Computed values

Compound  Space group  System  Functional  Result  experiment
CaMgF2I2  R-3m  -  PET-MAD-S 1.6+D3(BJ) (machine-learned potential)  lowest optical phonon at the zone centre (negative if imaginary) -158.5 cm⁻¹  -
Fe7Ni  Im-3m, no. 229  -3% uniaxial deformation along [110]  PBE  magnetic moment 2.22 μB/atom  -
MoSe2  -  two-dimensional (2D) nanosheet  HSE06@PBE  electron affinity 3.43 eV  -
Ba2LaNbO6  P4/mmm, no. 123  -  PBEsol  formation energy -2.88 eV/atom  -
Hf2CN  R-3m, no. 166  (0001) in-plane biaxial strain of -1%  PBEsol  strain normal to the (0001) plane 0.617 %  -
Ge5Sn  P3m1  -  LDA  density of states within about 0.2 eV of the Fermi level 0.048 states/eV per atom  -
MnFePtNi  P4mm, no. 99  -  PET-OMat-S (machine-learned potential)  shear modulus (Hill average) 74.74 GPa; Young's modulus (Hill average) 196.8 GPa; elastic constant C11 285.2 GPa; elastic constant C12 93.36 GPa; elastic constant C13 150.8 GPa; elastic constant C33 248.0 GPa  -
In5GaAs6  P31m, no. 157  -  PBEsol  elastic constant C44 22.62 GPa; Poisson's ratio (Hill average) 0.294; Vickers hardness (empirical estimate) 4.125 GPa; longitudinal speed of sound in a polycrystal 4.104 km/s; transverse speed of sound in a polycrystal 2.216 km/s; elastic Debye temperature 244.9 K  -
MoVTe4  P-6m2, no. 187  +1.5% (0001) biaxial strain, out-of-plane dimension fixed  rev-vdW-DF2  density of states within about 0.2 eV of the Fermi level 0.288 states/eV per atom; spin polarisation near the Fermi level -36.04 %; largest spin moment on one atom 0.892 μB; energy relative to the unstrained cell 4.790 meV/atom; mean in-plane stress, positive in tension 2.000 GPa  -
Ni2AlO4  Fd-3m  -  PBE  theoretical band gap 0.00 eV  -
ScPb2NbO6  Amm2  +1% biaxial strain in the (001) plane  PBEsol  theoretical smallest direct gap 2.661 eV  unstrained ScPb2NbO6 (alloy, Pm-3m): band gap = 3.2 eV (optical absorption edge)
In2B3N5  Imm2, no. 44  -  r2SCAN  lattice constant a 2.875 Å; lattice constant b 14.23 Å; lattice constant c 4.399 Å; density 6.126 g/cm³; mean distance to the nearest neighbour 1.692 Å  -